Calculated properties

Q: What does r2SCAN give for monoclinic ScLuAl₂Se₆ (P2₁/c, no. 14)?
A: The density is 5.321 g/cc, the mean distance to the closest neighbouring atom is 2.497 Å, the a-axis lattice constant is 10.00 Å, the lattice parameter b is 6.816 Å, the unit-cell edge length c is 6.967 Å and the conventional-cell β is 100.7 deg.

Task: estimate the PBEsol result for tetragonal Co₃Cu₃Sb₂ (P4mm, no. 99).
Answer: density 9.675 g/cc, mean distance to the closest neighbouring atom 2.598 Å, a-axis lattice constant 3.739 Å, unit-cell edge length c 7.502 Å and average Cu-site bond length (12 nearest neighbors) 2.672 Å

Task: estimate the PBE result for tetragonal BaMnSbBi (I4/mmm, no. 139).
Answer: enthalpy of formation -0.52 eV atom⁻¹

Task: estimate the PET-OMat-S (machine-learned potential) result for tetragonal CaHfNi₂C₂ (P-4m2, no. 115) (-1% biaxial strain in the (001) plane).
Answer: E(ε) − E(0) 3.199 meV atom⁻¹ and average in-plane stress (σ_xx + σ_yy)/2 (tensile > 0) -3.581 GPa

Q: What does r2SCAN give for trigonal TaW₂MoN₄ (P-3m1, no. 164) (-2.4% biaxial strain in the (0001) plane)?
A: The V/N is 9.9 A^3/atom.

Q: What does r2SCAN give for tetragonal indium monophosphide (I4/mcm, no. 140)?
A: The V/N is 21.0 A^3/atom.
In experiments on InP (F-43m), the volume is 25.41 Å³/atom (diffraction).

Task: estimate the PET-OMat-S (machine-learned potential) result for rhombohedral ScGaN₂ (R-3m, no. 166) (+0.5% biaxial strain in the (10-10) plane).
Answer: V/N 10.7 A^3/atom

Q: What does PBEsol give for orthorhombic Hf₂VCN₂ (Imm2, no. 44) (-4.5% biaxial strain in the (010) plane) (remark: not the ground state; doubtful)?
A: The density of states within about 0.2 eV of the Fermi energy is 0.463 states/eV per atom, the E(ε) − E(0) is 103.0 meV atom⁻¹ and the average in-plane stress (σ_xx + σ_yy)/2 (tensile > 0) is -38.24 GPa.